First-principles data

LuGa3Al2 [P-3m1, No. 164]; r2SCAN; enthalpy of formation: -0.28 eV atom⁻¹
HfNbC2 [R-3m], +2% biaxial strain in the (11-20) plane; r2SCAN (remark: doubtful: the average over energy may be far from the value at the Fermi level itself, and can even change the other way); DOS within ~0.2 eV of EF: 0.319 states/eV per atom
Na2In3Br5 [C2/m, No. 12]; evGW0@r2SCAN; calculated bandgap energy: 3.35 eV
ordered CdS0.75Se0.25 [I4/mmm, No. 139]; PBEsol; DOS within ~0.2 eV of EF: 0.194 states/eV per atom
magnesium metasilicate [R32, No. 155]; GW (G₀W₀@HSE06); calculated bandgap energy: 8.74 eV; vs experimental value: MgSiO3 (enstatite, Pbca): band gap = 8.8 eV (300 K, normal-incidence specular reflectance)
Cu2ZnSiSe2Te2 [C2, No. 5]; LDA; average volume per atom: 22.9 Å³ per atom
KMgBiCl6 [P312, No. 149]; r2SCAN; enthalpy of formation: -1.76 eV atom⁻¹
stannite CuZn2InS4 [I-42m, No. 121]; HSE06; calculated minimum vertical band gap: 2.057 eV
HfW [P21/m, No. 11]; PBEsol; electron-phonon interaction constant lambda: 0.695; electron mean free path at 300 K: 3.597 nm
PbBi2TiO6 [R3]; PBEsol (remark: without LO-TO splitting); top zone-centre optical mode: 605 1/cm
Cu3VS3Se [R3m, No. 160], uniaxial strain ∥ [11-20]: +0.75%; PBEsol; lowest Γ-point phonon frequency excluding acoustic modes (imaginary reported as negative): 88.32 1/cm; average electronic part of the relative permittivity: 7.891; long-wavelength refractive index n∞ averaged over polarisation directions: 2.809
Ag4Zn2InGa [Cmmm, No. 65], uniaxial strain ∥ [001]: -0.75%; HSE06; average volume per atom: 17.4 Å³ per atom
NaZrAsO5 [C2/c]; rev-vdW-DF2 (remark: doubtful: it includes the strain energy of another functional's geometry); enthalpy of formation: -2.38 eV atom⁻¹
Au3AsTe4 [I-42m, No. 121], +1.5% (001) biaxial strain; PET-OMAD-S (machine-learned potential); average volume per atom: 30.4 Å³ per atom
Rb4BeP2 [R-3m, No. 166]; PET-OMat-S (machine-learned potential); enthalpy of formation: -0.35 eV atom⁻¹
MoW2AlN4 [P3m1]; PBEsol (remark: without LO-TO splitting); top zone-centre optical mode: 790 1/cm
Cu2MnSiSe4 [I-42m, No. 121], +0.8% (001) biaxial strain; LDA; net magnetic moment μ: 0.62 μB/atom
CuAgBr2 [P-4m2, No. 115]; PBEsol; incompressibility: 44 GPa
VNb2CN2 [I4/mmm, No. 139]; LDA; DOS within ~0.2 eV of EF: 0.542 states/eV per atom
Ca2LaLu [P4mm, No. 99]; r2SCAN (remark: doubtful); phonon-limited basal-plane resistivity at 300 K: 116.2 μΩ·cm; phonon-limited resistivity along the c axis at 300 K: 119.2 μΩ·cm; electron-phonon interaction constant lambda: 0.365; electron mean free path at 300 K: 3.549 nm
V3Ta2TiC6 [P4mm, No. 99]; SevenNet-0 (machine-learned potential); average volume per atom: 10.0 Å³ per atom
YPt3P [P4mm, No. 99], -2% (001) biaxial strain; PET-MAD-S 1.6 (machine-learned potential) (remark: without LO-TO splitting); top zone-centre optical mode: 433 1/cm
CsSbTe2 [R-3m, No. 166]; HSE06; average volume per atom: 39.3 Å³ per atom
La2PSe [P4/mmm]; PBEsol; average volume per atom: 26.9 Å³ per atom
Fe2As2O7 [C2/m, No. 12]; PBEsol; average volume per atom: 11.9 Å³ per atom
ordered GeS0.5Te0.5 [Cm, No. 8], +1% (100) biaxial strain; SevenNet-l3i5 (machine-learned potential) (remark: doubtful: it relaxed to a cell whose proportions differ from the given one's by over 8%); average volume per atom: 25.2 Å³ per atom
SrMgIn2 [Fm-3m, No. 225]; PBEsol; lowest Γ-point phonon frequency excluding acoustic modes (imaginary reported as negative): 74.42 1/cm
MgPb2SSe2 [Cmc21, No. 36], using the MgHg2SSe2 cell parameters; r2SCAN; lowest Γ-point phonon frequency excluding acoustic modes (imaginary reported as negative): 25.35 1/cm
Be3Cd2Zn2Se7 [R3m, No. 160]; r2SCAN; hole effective mass mh* harmonically averaged over directions: 0.542 m₀
platinum(IV) sulfide [P63mc, No. 186]; rev-vdW-DF2; average volume per atom: 19.2 Å³ per atom; vs experimental value: PtS2 (P-3m1): volume = 18.26 Å³/atom (diffraction)
In4N2PAs [Pm, No. 6], under +2.25% shear between [010] and [001]; HSE06 (remark: without LO-TO splitting); top zone-centre optical mode: 508 1/cm
SbScF6 [R-3, No. 148]; PET-MAD-S 1.6+D3(BJ) (machine-learned potential) (remark: doubtful: it relaxed to a cell whose proportions differ from the given one's by over 8%); average volume per atom: 15.2 Å³ per atom